Relaxed structures from a DFT study of interstitial Ta in ZrSiO4 (I41/amd)

They can include metastable forms and reference structures, such as a clean host or a free molecule. Learned potentials proposed many of the starting structures, and made any amorphous part.

A periodic cell (O168Si42TaZr42, charge +4, atomic moments summing to 0.8 μB), relaxed in r2SCAN with forces of up to 0.13 eV/Å left:
253
Lattice="-13.2452 0 5.988 -6.6226 -13.2452 0 3.3113 3.3113 14.9701" pbc="T T T"
O -4.506 -8.246 0.325
Si -3.257 -4.966 0.773
O -6.622 -12.816 1.185
O -6.61 -10.373 1.168
O -9.928 -12.798 1.817
O -3.261 -6.183 1.834
O -3.262 -3.743 1.825
Si -6.619 -11.587 2.248
Zr -3.335 -1.634 2.245
Si -6.611 -4.973 2.262
O -7.814 -8.263 2.679
O -5.379 -8.272 2.675
O -5.424 -1.666 2.677
O -1.241 -1.688 2.714
O -12.027 -11.596 3.326
O -7.836 -11.585 3.321
O -7.837 -4.975 3.327
O -5.389 -4.966 3.336
Zr -9.932 -11.566 3.726
Zr -9.906 -4.981 3.743
Si -6.648 -1.661 3.743
Si -6.595 -8.262 3.752
Zr -3.312 -4.958 3.756
O -3.353 -0.413 4.136
O -9.906 -9.474 4.17
O -9.923 -7.039 4.17
O -3.303 -7.038 4.19
O -9.971 -2.911 4.179
O -3.338 -2.875 4.157
O -13.23 -9.477 4.827
O -6.608 -9.48 4.825
O -13.261 -7.012 4.812
O -6.587 -7.043 4.826
O -6.648 -2.877 4.822
O -6.664 -0.438 4.814
O -0.011 -0.448 4.847
Zr -13.243 -11.589 5.237
Zr -6.616 -11.556 5.226
Si -9.919 -8.256 5.246
Si -9.986 -1.691 5.249
Si -3.346 -1.635 5.188
Zr -6.603 -4.961 5.258
Zr -13.151 -4.974 5.37
O -11.155 -11.515 5.642
O -17.77 -11.607 5.669
O -15.335 -11.616 5.674
O -8.706 -11.541 5.657
O -11.118 -4.962 5.691
O -8.691 -4.96 5.665
O -2.032 -4.977 5.71
O -4.493 -4.881 5.724
O -4.516 -8.283 6.325
O -15.315 -8.246 6.313
O -11.148 -8.24 6.307
O -8.701 -8.243 6.319
O -11.2 -1.688 6.325
O -8.765 -1.667 6.314
O -4.58 -1.616 6.266
O -2.137 -1.599 6.26
Si -16.555 -11.594 6.748
Si -9.936 -11.455 6.699
Zr -13.229 -8.306 6.747
Zr -6.617 -8.272 6.747
Zr -6.716 -1.658 6.713
Si -3.258 -4.967 6.763
Si -9.889 -4.949 6.755
Zr -13.276 -1.645 6.766
O -13.252 -10.382 7.156
O -6.613 -10.361 7.175
O -13.228 -6.193 7.192
O -6.609 -6.174 7.171
O -13.238 -3.758 7.192
O -6.646 -3.736 7.168
O -6.601 0.42 7.162
O -0.008 0.453 7.168
O -16.551 -10.365 7.806
O -9.926 -10.284 7.808
O -9.916 -6.16 7.827
O -3.346 -6.18 7.838
O -9.923 -3.734 7.824
O -9.951 0.434 7.821
O -3.359 0.567 7.773
O -3.093 -3.719 7.868
Zr -3.506 -1.384 8.079
Si -13.247 -11.6 8.231
Zr -16.539 -8.284 8.246
Zr -3.309 -8.334 8.224
Zr -9.921 -8.227 8.246
Si -6.657 -4.955 8.235
Si -6.634 -11.574 8.252
Si -13.242 -4.976 8.258
Zr -9.983 -1.645 8.251
O -1.415 -1.516 8.53
O -14.455 -8.309 8.654
O -12.016 -8.302 8.655
O -5.388 -8.276 8.667
O -7.833 -8.25 8.67
O -12.061 -1.695 8.7
O -7.89 -1.656 8.657
O -5.451 -1.691 8.656
Ta -1.49 -3.276 9.211
O -18.649 -11.582 9.312
O -14.467 -11.608 9.302
O -12.027 -11.578 9.305
O -14.459 -4.973 9.325
O -12.026 -4.972 9.326
O -7.859 -4.967 9.319
O -5.438 -4.923 9.314
O 1.205 1.605 9.328
O -1.239 1.68 9.312
Zr -16.557 -11.583 9.735
Zr -9.947 -11.499 9.749
Si -13.236 -8.319 9.72
Si -6.611 -8.265 9.736
Zr -9.928 -4.946 9.741
Si -6.68 -1.671 9.728
Zr -3.47 -5.175 9.807
Si -13.274 -1.693 9.782
O -3.396 -0.371 10.13
O -16.544 -9.487 10.158
O -9.924 -9.459 10.168
O -3.309 -7.156 10.182
O -9.953 -7.022 10.181
O -9.975 -2.872 10.167
O -3.195 -2.816 10.196
O -9.983 -0.432 10.17
O -13.241 -9.52 10.812
O -6.615 -9.489 10.806
O -13.244 -7.088 10.774
O -6.593 -7.045 10.809
O -6.649 -2.885 10.803
O -6.638 -0.451 10.792
O -13.27 -2.892 10.911
O -0.128 -0.446 10.877
Si -16.546 -8.272 11.234
Si -9.929 -8.247 11.246
Zr -13.232 -5.038 11.157
Si -9.982 -1.653 11.232
Si -3.343 -1.533 11.241
Zr -6.631 1.632 11.222
Zr -0.023 1.695 11.24
Si -3.303 -8.374 11.26
Zr -6.659 -4.969 11.253
O -15.339 -11.593 11.647
O -2.06 -4.934 11.599
O -17.784 -11.586 11.652
O -8.731 -4.963 11.653
O -4.518 -4.995 11.678
O -11.193 -4.916 11.695
O 2.071 1.588 11.653
O -4.539 1.676 11.661
O -2.102 1.659 11.666
O -15.325 -8.269 12.312
O -11.15 -8.283 12.313
O -8.705 -8.266 12.308
O -4.523 -8.327 12.32
O -11.187 -1.673 12.337
O -8.734 -1.666 12.278
O -4.553 -1.654 12.289
O -2.123 -1.601 12.321
Zr -13.23 -8.35 12.715
Zr -6.619 -8.269 12.735
Si -9.941 -4.975 12.731
Si -3.262 -4.956 12.728
Zr -6.632 -1.66 12.707
Zr -13.271 -1.548 12.735
Si -9.938 1.644 12.715
Si -3.324 1.658 12.739
Zr -0.153 -1.586 12.884
O -6.626 -10.365 13.15
O -13.123 -6.207 13.054
O -6.603 -6.183 13.146
O -6.605 -3.75 13.146
O -6.625 0.414 13.139
O -13.252 -10.396 13.16
O -0.006 0.443 13.206
O -13.412 -3.684 13.611
O -16.559 -10.39 13.798
O -9.94 -10.376 13.815
O -9.912 -6.201 13.794
O -3.242 -6.187 13.781
O -9.939 -3.763 13.803
O -3.268 -3.729 13.784
O -9.936 0.42 13.78
O -3.319 0.423 13.799
Zr -9.921 -8.296 14.232
Zr -3.307 -8.296 14.229
Si -13.061 -5.184 14.247
Si -6.569 -4.969 14.221
Zr -9.847 -1.667 14.165
Si -6.627 1.621 14.225
Si -0.01 1.692 14.25
Zr -3.354 -1.654 14.269
O -7.834 -8.273 14.648
O -5.395 -8.264 14.647
O -7.803 -1.666 14.606
O -14.459 -8.282 14.656
O -12.027 -8.284 14.656
O -5.392 -1.671 14.658
O -1.211 -1.65 14.701
O -11.937 -1.595 14.759
O -14.358 -5.275 15.289
O -7.785 -4.991 15.293
O -5.351 -4.957 15.287
O -7.847 1.629 15.295
O -5.411 1.613 15.297
O -1.233 1.668 15.31
O 1.209 1.68 15.319
O -11.923 -5.113 15.356
Si -13.241 -8.345 15.728
Si -6.614 -8.268 15.719
Zr -9.819 -5.016 15.718
Zr -3.278 -4.976 15.729
Si -6.618 -1.675 15.717
Zr -9.928 1.633 15.71
Zr -3.33 1.654 15.731
O -9.747 -2.919 16.08
O -9.799 -0.46 16.098
O -16.552 -9.561 16.151
O -9.947 -9.509 16.154
O -9.912 -7.073 16.157
O -3.297 -2.877 16.154
O -3.31 -0.446 16.155
Si -12.45 -1.588 16.255
O -13.354 -2.98 16.577
O -13.248 -9.555 16.798
O -13.224 -7.143 16.842
O -6.61 -7.05 16.794
O -6.646 -2.884 16.796
O -6.658 -0.47 16.803
Si -9.821 -1.701 17.122
Si -9.933 -8.294 17.227
Zr -6.574 -4.973 17.226
Zr -6.642 1.619 17.218
Zr -13.127 -5.162 17.329
O -11.426 -1.754 17.611
O -4.556 1.633 17.643
O -8.673 -4.966 17.657
O -11.104 -4.931 17.661
O -8.735 1.612 17.655
O -15.321 -8.331 18.303
O -11.156 -8.278 18.3
O -8.848 -1.67 18.377
Si -9.882 -4.942 18.738
Si -9.959 1.609 18.725
Zr -13.236 -8.36 18.753
O -13.236 -3.74 19.101
O -6.653 2.835 19.145
O -13.211 -6.195 19.173
O -10.012 0.37 19.782
O -9.949 2.832 19.798
Si -13.221 -4.937 20.223
O -12.013 -1.662 20.578

A periodic cell (O64Si16TaZr16, charge +4, atomic moments summing to 0.8 μB), relaxed in r2SCAN with forces of up to 0.24 eV/Å left:
97
Lattice="6.6226 -6.6226 5.988 6.6226 6.6226 5.988 -6.6226 -6.6226 5.988" pbc="T T T"
O 1.241 -1.809 2.607
O -1.212 -1.83 2.669
Si 0.098 -1.836 3.706
Zr 3.402 1.604 3.745
O 3.294 -0.472 4.141
O 3.282 -2.911 4.155
O -0.153 -0.321 4.391
O 0.063 -2.858 4.902
Zr 0.008 -4.981 5.243
Si 3.28 -1.687 5.214
O 4.546 -4.929 5.636
O -4.539 -5.059 5.675
O 2.09 -5.047 5.684
O -2.085 -4.95 5.663
O 2.126 1.599 5.687
O 4.572 1.579 5.672
O 4.503 -1.698 6.287
O 2.048 -1.611 6.275
Zr 6.576 -1.637 6.586
Zr 6.662 4.823 6.641
Si -3.311 -4.996 6.734
Si 3.33 -4.942 6.696
Si 3.354 1.574 6.735
Zr 0.011 -1.731 6.811
O 6.744 -3.731 6.988
O -0.011 -6.205 7.135
O 6.612 2.788 7.12
O 6.36 -6.323 7.214
O 0.028 -3.773 7.191
O 6.693 0.347 7.211
O -3.276 -6.201 7.82
O 3.528 -6.218 7.77
O -3.342 -3.751 7.782
O 3.253 -3.763 7.806
O 3.352 0.388 7.819
O 3.317 2.794 7.806
Zr 3.185 -8.478 8.162
Zr -3.293 -8.303 8.217
Si 0.005 -5.012 8.226
Zr 3.289 -1.64 8.211
Si 6.642 1.605 8.242
Si 7.053 -3.868 8.533
O -1.223 -8.301 8.622
O 1.21 -8.238 8.64
O 7.67 -2.244 8.731
O -1.212 -1.693 8.656
O 1.213 -1.665 8.652
O 5.364 -1.65 8.652
Ta 5.337 -6.367 8.77
O 5.607 -4.442 9.241
O 1.226 -5.068 9.297
O -1.187 -4.989 9.311
O 5.421 1.664 9.31
O 7.857 1.679 9.307
O 7.953 -4.865 9.364
Si -0.022 -8.309 9.692
Si 0.007 -1.688 9.732
Zr 9.946 1.633 9.708
Zr 3.187 -4.8 9.785
Si 6.49 -1.645 9.794
Zr 3.325 1.626 9.76
O 3.243 -9.488 10.14
O 3.544 -7.049 10.062
O 9.983 -2.924 10.141
O 9.861 -0.499 10.11
O 3.333 -0.419 10.142
O 3.276 -2.816 10.159
O -0.002 -9.532 10.732
O -0.033 -7.091 10.771
O 0.041 -2.938 10.768
O -0.005 -0.498 10.822
O 6.688 -0.409 10.755
O 6.536 -2.837 10.908
Zr 0.009 -11.642 11.209
Si 3.351 -8.261 11.204
Zr 0.008 -5.021 11.229
Si 9.928 -1.704 11.205
Si 3.311 -1.601 11.234
Zr 6.709 -4.882 11.356
O 4.561 -4.985 11.596
O 2.111 -4.982 11.654
O 4.576 -8.295 12.275
O 2.116 -8.196 12.274
O 8.696 -1.725 12.283
O 11.132 -1.723 12.301
O 2.094 -1.635 12.293
O 4.538 -1.625 12.283
Si 3.36 -5.001 12.714
Zr 6.593 -1.641 12.745
O 6.634 -6.215 13.089
O 6.669 -3.776 13.197
O 3.331 -6.225 13.781
O 3.375 -3.776 13.773
Zr 3.378 -8.311 14.21
Si 6.642 -5.036 14.236
O 5.419 -5.061 15.289
O 7.861 -5.045 15.298

A periodic cell (O64Si16TaZr16, charge +3), relaxed in r2SCAN with forces of up to 0.13 eV/Å left:
97
Lattice="6.6226 -6.6226 5.988 6.6226 6.6226 5.988 -6.6226 -6.6226 5.988" pbc="T T T"
Ta 1.777 0.064 1.942
O -1.283 -1.779 2.668
O 1.136 -1.687 2.699
Si -0.124 -1.702 3.782
Zr 3.462 1.748 3.799
O 3.131 -0.444 3.975
O 3.376 -2.897 4.174
O -0.017 -2.9 4.837
O -0.056 -0.415 4.764
Zr 0.045 -4.988 5.22
Si 3.259 -1.619 5.178
O -2.1 -4.842 5.519
O 2.116 1.629 5.59
O 2.104 -4.97 5.666
O 4.534 -5.017 5.657
O 4.555 1.637 5.66
O -4.622 -5.263 6.22
O 4.505 -1.533 6.223
O 2.06 -1.64 6.267
Si 3.315 -4.965 6.745
Si -3.099 -4.871 6.737
Zr 6.602 -1.628 6.718
Si 3.302 1.643 6.703
Zr 6.49 4.843 6.676
Zr -0.016 -1.664 6.756
O -0.01 -6.187 7.139
O 6.463 -3.731 7.1
O 6.666 0.42 7.144
O 6.679 2.841 7.133
O -0.007 -3.754 7.162
O 6.428 -6.229 7.323
O -2.864 -6.171 7.731
O 3.35 -6.174 7.827
O 3.337 -3.728 7.79
O 3.297 0.435 7.784
O 3.3 2.868 7.766
O -3.166 -3.727 7.854
Zr -3.072 -8.512 8.221
Zr 3.287 -8.267 8.233
Si 0.033 -4.976 8.22
Si 6.409 -4.828 8.241
Zr 3.294 -1.659 8.209
Si 6.674 1.628 8.215
O 7.821 -1.699 8.636
O -1.107 -8.309 8.656
O 1.271 -8.264 8.652
O 5.375 -1.68 8.654
O -1.223 -1.635 8.676
O 1.22 -1.637 8.654
O 7.827 -4.997 9.119
O 5.435 1.643 9.245
O -1.149 -4.959 9.347
O 1.247 -4.987 9.29
O 7.865 1.645 9.313
O 5.355 -4.834 9.411
Zr 3.392 1.657 9.61
Si 0.088 -8.296 9.742
Si 6.61 -1.68 9.719
Si 0.008 -1.641 9.731
Zr 9.939 1.613 9.741
Zr 3.281 -4.968 9.758
O 9.912 -0.436 10.148
O 3.232 -9.546 10.169
O 3.329 -7.08 10.158
O 3.208 -2.862 10.182
O 9.903 -2.865 10.169
O 3.324 -0.395 10.186
O 0.061 -9.523 10.798
O 0.042 -7.072 10.796
O 0.009 -2.884 10.793
O 6.686 -2.908 10.792
O 6.605 -0.453 10.787
O 0.012 -0.451 10.858
Zr -0.057 -11.581 11.211
Si 3.297 -8.306 11.226
Zr 0.052 -5.001 11.216
Si 3.325 -1.635 11.23
Si 9.894 -1.636 11.221
Zr 6.602 -4.963 11.309
O 2.108 -5.019 11.646
O 4.547 -4.998 11.694
O 2.085 -8.319 12.31
O 4.529 -8.301 12.291
O 4.582 -1.781 12.254
O 11.115 -1.668 12.28
O 8.702 -1.622 12.302
O 2.139 -1.535 12.407
Si 3.314 -5.055 12.724
Zr 6.665 -1.659 12.706
O 6.672 -6.186 13.17
O 6.694 -3.762 13.181
O 3.309 -6.246 13.804
O 3.28 -3.861 13.809
Zr 3.3 -8.268 14.219
Si 6.683 -4.98 14.263
O 5.431 -4.973 15.304
O 7.874 -4.993 15.393

A periodic cell (O64Si16TaZr16, charge +5), relaxed in HSE06 with forces of up to 0.38 eV/Å left:
97
Lattice="6.6226 -6.6226 5.988 6.6226 6.6226 5.988 -6.6226 -6.6226 5.988" pbc="T T T"
O 1.211 -1.679 2.602
O -1.232 -1.678 2.681
Si 0.017 -1.683 3.725
Zr 3.187 1.535 3.787
O 3.291 -2.873 4.139
O 3.256 -0.47 4.173
O 0.053 -0.426 4.765
O -0.009 -2.865 4.852
Zr -0.024 -5.017 5.095
Si 3.257 -1.696 5.241
O -2.097 -5.005 5.62
O 4.477 -5.004 5.609
O 2.024 -4.92 5.642
O 4.526 1.589 5.641
O 2.099 1.684 5.633
O -4.523 -4.848 5.706
O 2.05 -1.689 6.325
O 4.485 -1.676 6.288
Zr -0.038 -1.496 6.61
Si 3.265 -4.985 6.69
Si -3.274 -4.916 6.746
Zr 6.551 -1.688 6.689
Si 3.317 1.629 6.734
Zr 6.494 5.004 6.84
O 0.013 -6.171 7.045
O 6.537 -3.739 7.138
O 6.572 2.859 7.109
O 6.638 -6.18 7.191
O 6.669 0.413 7.151
O -0.194 -3.629 7.53
O -3.373 -6.15 7.824
O 3.261 -6.206 7.755
O 3.285 -3.776 7.774
O 3.267 0.418 7.823
O 3.321 2.863 7.79
O -3.067 -3.686 7.862
Zr 3.322 -1.708 8.13
Zr 3.27 -8.284 8.194
Si 0.076 -5.135 8.221
Si 6.605 -4.945 8.224
Si 6.594 1.66 8.201
Zr -3.264 -8.261 8.309
O 1.192 -8.264 8.589
O -1.225 -8.226 8.636
O 7.785 -1.759 8.616
O 5.353 -1.582 8.62
O 1.144 -1.765 8.76
Ta -1.097 -2.926 9.195
O 1.225 -5.057 9.315
O -1.198 -5.001 9.32
O 5.411 -4.995 9.308
O 7.836 -4.851 9.289
O 5.372 1.616 9.27
O 7.806 1.69 9.276
Si 0.001 -8.287 9.694
Zr 3.35 -5.012 9.672
Si 6.568 -1.672 9.689
Zr 3.264 1.73 9.708
Zr 9.917 1.678 9.709
O 3.257 -9.487 10.084
O 3.259 -7.059 10.067
O 3.508 -2.896 10.062
O 10.362 -2.856 10.133
O 2.861 -0.549 10.148
O 9.799 -0.447 10.072
Si 1.193 -1.304 10.306
O -0.038 -2.829 10.735
O -0.025 -9.487 10.775
O -0.024 -7.081 10.788
O 6.527 -2.864 10.789
O 6.611 -0.456 10.752
O 0.066 -0.353 10.878
Si 3.27 -8.261 11.136
Zr -0.036 -11.533 11.242
Zr 6.594 -4.927 11.214
Si 3.412 -1.767 11.182
Si 9.956 -1.592 11.189
Zr 0.058 -5.098 11.321
O 4.532 -4.969 11.629
O 2.104 -4.876 11.589
O 1.886 -1.854 11.827
O 2.037 -8.245 12.213
O 4.486 -8.222 12.186
O 8.712 -1.766 12.198
O 4.463 -1.549 12.326
O 11.136 -1.549 12.296
Si 3.305 -4.859 12.672
Zr 6.642 -1.69 12.673
O 6.665 -6.142 13.102
O 6.594 -3.731 13.131
O 3.21 -6.068 13.748
O 3.297 -3.635 13.729
Zr 3.099 -8.067 14.011
Si 6.6 -4.946 14.219
O 5.204 -7.935 14.435
O 5.364 -4.956 15.261
O 7.811 -4.963 15.306

A periodic cell (O64Si16TaZr16, charge +4, net moment 1 μB), relaxed in HSE06 with forces of up to 0.15 eV/Å left:
97
Lattice="6.6226 -6.6226 5.988 6.6226 6.6226 5.988 -6.6226 -6.6226 5.988" pbc="T T T"
Ta 1.8 0.064 1.89
O -1.286 -1.767 2.653
O 1.115 -1.615 2.665
Si -0.136 -1.673 3.78
Zr 3.498 1.791 3.835
O 3.126 -0.44 3.963
O 3.362 -2.883 4.174
O -0.01 -2.88 4.823
O -0.065 -0.404 4.779
Zr 0.036 -4.975 5.221
Si 3.246 -1.601 5.187
O -2.111 -4.83 5.523
O 2.119 1.65 5.58
O 2.099 -4.961 5.669
O 4.522 -5.014 5.657
O 4.553 1.67 5.667
O -4.626 -5.226 6.215
O 4.491 -1.524 6.227
O 2.053 -1.627 6.278
Zr 6.41 4.791 6.649
Si -3.116 -4.807 6.731
Zr 6.59 -1.627 6.728
Si 3.291 1.661 6.708
Si 3.308 -4.952 6.752
Zr -0.028 -1.661 6.756
O -0.023 -6.179 7.137
O 6.45 -3.742 7.097
O 6.658 0.426 7.138
O 6.689 2.839 7.133
O -0.016 -3.753 7.155
O 6.494 -6.238 7.298
O 3.349 -6.159 7.835
O -2.932 -6.109 7.762
O 3.336 -3.721 7.808
O 3.288 0.455 7.787
O 3.289 2.882 7.774
O -3.155 -3.695 7.871
Si 0.036 -4.97 8.218
Si 6.415 -4.835 8.234
Zr 3.281 -1.644 8.211
Si 6.668 1.623 8.22
Zr -3.031 -8.567 8.261
Zr 3.265 -8.249 8.253
O 1.25 -8.26 8.645
O 5.366 -1.676 8.646
O 7.804 -1.697 8.636
O -1.119 -8.303 8.669
O -1.234 -1.629 8.666
O 1.204 -1.634 8.654
O 7.87 -5.056 9.061
O 5.431 1.654 9.25
O 1.245 -4.978 9.295
O 7.855 1.643 9.321
O -1.147 -4.972 9.352
O 5.382 -4.859 9.416
Zr 3.39 1.674 9.6
Si 6.593 -1.677 9.72
Si -0.01 -1.636 9.725
Si 0.09 -8.294 9.754
Zr 3.282 -4.95 9.754
Zr 9.921 1.603 9.761
O 9.892 -0.431 10.146
O 3.221 -9.528 10.166
O 3.315 -7.069 10.153
O 3.201 -2.839 10.197
O 9.885 -2.849 10.172
O 3.321 -0.377 10.176
O 0.048 -9.514 10.809
O 0.037 -7.072 10.804
O -0.021 -2.884 10.794
O 6.666 -2.903 10.799
O 6.586 -0.454 10.795
O -0.026 -0.459 10.863
Zr -0.077 -11.573 11.194
Si 3.287 -8.29 11.227
Zr 0.064 -5.016 11.214
Si 3.312 -1.603 11.23
Si 9.859 -1.622 11.222
Zr 6.585 -4.961 11.336
O 2.107 -5.012 11.64
O 4.535 -4.975 11.69
O 2.08 -8.306 12.318
O 4.517 -8.285 12.29
O 4.54 -1.754 12.294
O 11.08 -1.659 12.285
O 8.683 -1.606 12.312
O 2.107 -1.451 12.404
Si 3.307 -5.05 12.721
Zr 6.658 -1.644 12.695
O 6.661 -6.17 13.17
O 6.67 -3.752 13.184
O 3.311 -6.224 13.814
O 3.258 -3.848 13.81
Zr 3.287 -8.245 14.211
Si 6.669 -4.969 14.267
O 5.416 -4.953 15.308
O 7.856 -4.984 15.4

A periodic cell (O64Si16TaZr16, charge +3), relaxed in HSE06 with forces of up to 0.24 eV/Å left:
97
Lattice="6.6226 -6.6226 5.988 6.6226 6.6226 5.988 -6.6226 -6.6226 5.988" pbc="T T T"
O 1.165 -1.534 2.555
O -1.27 -1.774 2.711
Si -0.017 -1.63 3.74
Zr 3.373 1.664 3.762
O 3.303 -0.456 4.108
O 3.302 -2.88 4.17
O 0.096 -2.855 4.791
O -0.014 -0.396 4.792
Zr 0.028 -4.967 5.213
Si 3.303 -1.642 5.239
O 4.455 -4.96 5.618
O -2.048 -4.839 5.559
O 2.062 1.632 5.561
O 4.498 1.65 5.648
O 2.065 -4.985 5.675
O -4.514 -5.011 5.854
O 2.095 -1.638 6.321
O 4.528 -1.636 6.3
Si 3.276 -4.975 6.75
Si -3.101 -4.835 6.732
Zr 6.634 -1.643 6.741
Si 3.251 1.643 6.694
Zr 0.017 -1.66 6.762
Zr 6.382 4.738 6.75
Ta -5.091 -6.56 7.043
O -0.036 -6.17 7.14
O 6.478 -3.728 7.108
O 6.623 0.381 7.15
O 6.647 2.763 7.144
O 6.183 -6.163 7.231
O -0.024 -3.73 7.176
O -3.126 -6.233 7.65
O 3.317 -6.183 7.835
O 3.318 -3.758 7.812
O 3.263 0.442 7.792
O 3.243 2.856 7.782
O -3.151 -3.739 7.874
Si -0.003 -4.964 8.226
Si 6.415 -4.869 8.228
Zr 3.328 -1.665 8.214
Si 6.619 1.571 8.233
Zr -3.175 -8.404 8.295
Zr 3.265 -8.281 8.255
O 7.845 -1.696 8.644
O -1.181 -8.293 8.673
O 1.227 -8.247 8.653
O 7.934 -5.262 8.739
O 5.41 -1.678 8.663
O 1.249 -1.641 8.7
O -1.188 -1.54 8.744
O -1.219 -5.016 9.318
O 1.204 -4.97 9.309
O 5.391 1.626 9.269
O 7.821 1.607 9.316
O 5.42 -4.844 9.45
Zr 3.336 1.659 9.644
Si 0.037 -8.261 9.737
Zr 3.267 -4.986 9.749
Si 6.637 -1.685 9.733
Zr 9.877 1.619 9.743
Si 0.054 -1.621 9.793
O 3.334 -2.894 10.13
O 3.251 -9.528 10.162
O 3.326 -7.079 10.168
O 9.876 -2.897 10.155
O 9.893 -0.454 10.159
O 3.372 -0.417 10.197
O 0.026 -9.487 10.792
O 0.021 -7.063 10.813
O -0.063 -2.893 10.805
O 6.7 -2.921 10.795
O 6.609 -0.461 10.804
O 0.177 -0.448 11.002
Zr -0.157 -11.496 11.169
Si 3.324 -8.303 11.239
Zr -0.002 -5.011 11.216
Si 3.442 -1.697 11.186
Si 9.847 -1.675 11.217
Zr 6.536 -4.965 11.355
O 2.073 -4.978 11.642
O 4.495 -4.98 11.708
O 2.117 -8.321 12.327
O 4.555 -8.302 12.311
O 4.598 -1.776 12.304
O 2.188 -1.676 12.275
O 11.039 -1.689 12.309
O 8.667 -1.643 12.311
Si 3.26 -4.996 12.744
Zr 6.65 -1.642 12.722
O 6.634 -6.183 13.171
O 6.63 -3.76 13.189
O 3.269 -6.201 13.82
O 3.259 -3.784 13.83
Zr 3.332 -8.253 14.24
Si 6.631 -4.98 14.257
O 5.382 -4.984 15.305
O 7.813 -4.99 15.373

A periodic cell (O64Si16TaZr16, charge +2, net moment 1 μB), relaxed in HSE06 with forces of up to 0.11 eV/Å left:
97
Lattice="6.6226 -6.6226 5.988 6.6226 6.6226 5.988 -6.6226 -6.6226 5.988" pbc="T T T"
Ta 1.648 0.099 1.5
O -1.259 -1.758 2.678
O 1.196 -1.613 2.669
Si -0.053 -1.667 3.751
Zr 3.413 1.677 3.765
O 3.324 -0.441 4.139
O 3.337 -2.892 4.194
O 0.039 -2.878 4.812
O -0.046 -0.418 4.792
Zr 0.035 -4.98 5.206
Si 3.307 -1.647 5.242
O -2.063 -4.831 5.524
O 4.478 -4.969 5.626
O 2.08 1.63 5.575
O 4.516 1.659 5.646
O 2.076 -4.986 5.661
O -4.549 -5.152 5.994
O 2.085 -1.644 6.308
O 4.522 -1.634 6.315
Si 3.284 -4.974 6.741
Si -3.076 -4.87 6.732
Zr -0.006 -1.67 6.738
Zr 6.615 -1.64 6.734
Si 3.271 1.643 6.693
Zr 6.467 4.856 6.663
O -0.02 -6.182 7.137
O 6.486 -3.732 7.115
O 6.631 0.412 7.139
O 6.656 2.824 7.12
O 6.205 -6.177 7.239
O -0.014 -3.755 7.155
O -2.906 -6.179 7.722
O 3.315 -6.182 7.823
O 3.31 -3.754 7.805
O -3.191 -3.735 7.846
O 3.28 0.437 7.782
O 3.258 2.853 7.777
Zr 3.289 -8.278 8.226
Si 0.011 -4.974 8.22
Si 6.37 -4.867 8.229
Zr 3.302 -1.671 8.223
Si 6.636 1.625 8.206
Zr -3.169 -8.391 8.297
O 7.822 -1.686 8.638
O -1.226 -1.635 8.645
O -1.14 -8.317 8.658
O 1.251 -8.263 8.652
O 5.388 -1.684 8.665
O 1.211 -1.643 8.652
O 7.839 -5.147 8.976
O 5.405 1.645 9.245
O -1.181 -4.968 9.335
O 1.22 -4.986 9.3
O 7.83 1.63 9.306
O 5.355 -4.83 9.436
Zr 3.356 1.65 9.628
Si 0.058 -8.29 9.739
Si 6.615 -1.684 9.729
Si -0.011 -1.647 9.718
Zr 9.904 1.632 9.733
Zr 3.261 -4.98 9.755
O 3.254 -2.876 10.15
O 9.878 -2.89 10.145
O 9.902 -0.452 10.142
O 3.237 -9.539 10.155
O 3.322 -7.082 10.152
O 3.341 -0.417 10.17
O 0.042 -9.513 10.804
O 0.017 -7.074 10.807
O -0.038 -2.891 10.766
O 6.682 -2.916 10.793
O 6.597 -0.459 10.797
O -0.027 -0.441 10.822
Zr -0.117 -11.568 11.197
Si 3.303 -8.307 11.22
Zr 0.015 -4.99 11.217
Si 3.348 -1.665 11.211
Si 9.862 -1.667 11.209
Zr 6.565 -4.972 11.317
O 2.089 -4.994 11.643
O 4.515 -4.979 11.704
O 2.097 -8.309 12.31
O 4.53 -8.307 12.285
O 4.556 -1.76 12.281
O 11.06 -1.693 12.29
O 2.103 -1.611 12.297
O 8.669 -1.64 12.296
Si 3.283 -4.999 12.742
Zr 6.631 -1.656 12.721
O 6.64 -6.185 13.167
O 6.662 -3.77 13.171
O 3.288 -6.211 13.81
O 3.263 -3.801 13.828
Zr 3.303 -8.264 14.216
Si 6.65 -4.979 14.256
O 5.403 -4.963 15.302
O 7.84 -4.991 15.375
